With DFT (r2SCAN), we obtain for SmRuGe (space group I4/mmm) a minimum site-exchange energy of two unlike atoms of 2.99 eV. Calculations on tantalum dioxide (space group I41/a) with DFT (r2SCAN) yield a magnetization M of 0.00 μB per atom. Calculations on Cr2SnF7 (space group P2) with DFT (r2SCAN) yield a density ρ of 4.38 g/cc, a formation energy with respect to competing phases of 75 meV per atom, a cohesive energy Ec of 4.41 eV/atom and a D(EF) of 0.19 per eV per atom. Calculations on TiTa3S6 (space group Cmcm) with r2SCAN+rVV10 yield a density ρ of 7.32 g/cc, a formation energy with respect to competing phases of 49 meV per atom, a cohesive energy Ec of 6.22 eV/atom and a D(EF) of 0.20 per eV per atom. With DFT (r2SCAN), we obtain for a (010) slab of Gd2W4O15 (space group P21/c) a surface energy γ of 0.58 J/m². With DFT (r2SCAN), we obtain for Re6OsCN2 (space group P-6m2) a formation enthalpy of -0.05 eV/atom. With band alignment (HSE06, as a correction to r2SCAN+rVV10), we obtain for the (001) surface of K2Ba2MgHf2O5F6 (space group P4/nmm) (against: CdTe) a HSE06 conduction band offset relative to CdTe for the most stable surface of 4.62 eV, a HSE06 hole injection barrier from CdTe at the lowest-energy surface of -0.98 eV and a barrier height min(Φe, Φh) from CdTe at the HSE06 level of -0.98 eV. With DFT (r2SCAN), we obtain for cubic Laves phase LuCo2 (space group Fd-3m) a density ρ of 11.09 g/cc, a formation energy with respect to competing phases of -22 meV per atom, a cohesive energy Ec of 4.79 eV/atom and a D(EF) of 1.10 per eV per atom. Measurements on Al0.75Ga0.25N (alloy, wurtzite, P63mc) find a band gap of 5.25 eV (film, 300 K, deep-UV photoluminescence). Calculations on GaAl3N4 (space group Pm) with hybrid DFT (HSE06) yield a computed smallest direct band-gap energy Eg,dir of 4.95 eV, a computed electronic band gap Eg with SOC included of 4.95 eV, a density ρ of 4.04 g/cc and a formation energy with respect to competing phases of 4 meV per atom. Calculations on a (10-1) slab of Sm4Re3Al5 (space group P21) with DFT (r2SCAN) yield a surface energy γ of 1.51 J/m². With DFT (r2SCAN), we obtain for NdMnGe (space group P4/nmm) an elastic shear modulus of 54 GPa and a Young modulus of 131 GPa. Calculations on a (010) slab of dysprosium borate (space group C2/c) with DFT (r2SCAN) yield a surface energy γ of 0.93 J/m². With DFT (r2SCAN), we obtain for a (101) slab of MoP2S (space group P-1) a work function φ of 5.05 eV. With RPA, on RPBE's structures, we obtain for a (111) slab of LiPtZn2 (space group F-43m) (remark: relaxed again to a volume 9% larger than its try's) an E_ads(H) from the RPA of -0.19 eV. Calculations on Cs2LiAlAs2 (space group Cmce) with r2SCAN+rVV10 yield an atomic volume of 28.2 Å³ per atom. With an estimate of Ce³⁺'s light (r2SCAN+U ΔSCF and a learned potential's force constants, scaled to measurement), we obtain for Cs2NaYBr6 (space group R-3m) an estimated Ce³⁺ 5d→4f emission energy of 3.16 eV.